r²SCAN gives SrNiPdGa in R3m a strontium electric field gradient (V_zz) of -9.19 ×10²¹ V/m², a Sr quadrupolar asymmetry parameter η_Q of 0.00, an abs(C_Q) for Sr of 67.8 MHz, a highest pure quadrupole resonance frequency of strontium of 11.3 MHz, a nickel electric field gradient (V_zz) of 2.71 ×10²¹ V/m² and a Ni quadrupolar asymmetry parameter η_Q of 0.00. r²SCAN gives MgZnGa in Amm2 a ρλ product along the least favorable axis of 12.4 ×10⁻¹⁶ Ω m². r²SCAN predicts that Ba₂Cu₂AlF₁₂ in P1̄ has a spacing between the uppermost valence band and the next one of like spin of 1.17 eV. r²SCAN gives CaCoC in P2₁/c an interband ε_2 at 3 eV of 7.6 and an interband ε_2 at 5 eV of 5.3. r²SCAN predicts that LaGa₄Al in Cmcm has an ω_p of 5.26 eV, a root-mean-square Fermi velocity of 7.48 ×10⁵ m/s, a ρ·λ of 14.3 ×10⁻¹⁶ Ω m², a min. plasma freq. of 4.99 eV, a maximum plasma frequency of 5.74 eV and a ρ_0λ along the best axis of 12.4 ×10⁻¹⁶ Ω m². r²SCAN+rVV10 gives C₁₈H₁₃ClN₂O₂ in P1̄ an occupation n_2p per N atom of 3.2, a DOS-weighted average of E − E_VBM over occupied N 2p states of -6.39 eV, an occupation n_3p per Cl atom of 5.7 and a DOS-weighted average of E − E_VBM over occupied Cl 3p states of -0.91 eV. r²SCAN+rVV10 gives Fr2NaLuCl6 in Fm-3m an E_hull of 0.0 meV atom⁻¹, a density of 4.75 g/cc and a formation enthalpy with spin-orbit coupling of -2.500 eV per atom. r²SCAN+rVV10 predicts that Ba₃Zn₂As₄ in C2/m has an average QTAIM atomic volume of Ba of 27.4 Å³, an average QTAIM atomic volume of Zn of 16.4 Å³ and an average QTAIM atomic volume of As of 33.4 Å³. r²SCAN predicts that GaSnGe2 in I-42d has a lightness in the CIE L*a*b* color space of 60, an a* of 2, a b* of -4 and a C*_ab of 4. r²SCAN gives Zr₃Au₂Al₄ in C2/m a V/N of 18 Å³/atom. r²SCAN gives TmAgPb in P6̄2m a Fermi-level density of states g(E_F) in the presence of SOC of 0.11 per eV per atom. r²SCAN gives YNi₂Ge₃ in I4/mmm an occupation n_4p per Ge atom of 2.9 and a normalized first moment of the occupied Ge 4p projected density of states about E_F of -3.57 eV. r²SCAN predicts that Rh₃CuZn₄ in I4/mmm has a Rh 4d PDOS at E_F (states/eV/Rh atom) of 0.37, a Cu 3d PDOS at E_F (states/eV/Cu atom) of 0.035 and a Zn 3d PDOS at E_F (states/eV/Zn atom) of 0.014. r²SCAN gives CrHfN in P4/nmm a d ln μ/d ln V of the magnetic moment μ of 2.87 and an inverse volume compressibility of 199 GPa. r²SCAN+U gives AgFe(SeO₃)₂ in Pna2₁ a V/N of 14 Å³/atom. When it is measured, the volume is 13.95 Å³/atom (diffraction). r²SCAN+rVV10 gives KTmSnCl₆ in P312 a nearest-neighbour bond length d(Tm–Cl) of 2.60 Å, a nearest-neighbour bond length d(Sn–Cl) of 2.83 Å and a nearest-neighbour bond length d(K–Cl) of 3.10 Å. r²SCAN gives Na₂CoMn₂S₆ in C2/m a magnetic moment per atom of 0.6 μB per atom. r²SCAN predicts that Au₆Sn₂Sb in C2/m has an occupation n_5d per Au atom of 9.7, a normalized first moment of the occupied Au 5d projected density of states about E_F of -4.65 eV, an occupation n_5s per Sn atom of 1.7, a normalized first moment of the occupied Sn 5s projected density of states about E_F of -7.02 eV, an occupation n_5p per Sn atom of 2.6 and a normalized first moment of the occupied Sn 5p projected density of states about E_F of -3.99 eV. r²SCAN gives Zr3NiIr2ZnGa2 in Amm2 a mean imaginary dielectric constant ε₂ due to interband transitions at wavelengths of 800 to 2500 nm of 35. r²SCAN+U predicts that Cs₃MnF₇ in P4/mbm has a μ_0M_s of 0.16 T. r²SCAN+rVV10 predicts that ZrTi₂Se₆ in C2/m has a real dielectric function ε_1(633 nm) of -1.7 and an imaginary part of the dielectric function at 633 nm of 11. r²SCAN predicts that Sr2CaWN4 in Pmn21 (remark: elastically unstable) has a density of 5.10 g/cc. r²SCAN gives Na2RuO3 in C2/c an E_hull of 0.0 meV atom⁻¹, a crystal binding energy relative to isolated atoms of 4.36 eV per atom and a density of 4.86 g/cc. r²SCAN predicts that Sr₂Pd₃AuGe₄ in P4̄m2 has an ω_p of 4.94 eV, a root-mean-square Fermi velocity of 6.64 ×10⁵ m/s, a ρ·λ of 13.9 ×10⁻¹⁶ Ω m², a min. plasma freq. of 3.21 eV, a maximum plasma frequency of 5.61 eV and a ρ_0λ along the best axis of 10.6 ×10⁻¹⁶ Ω m².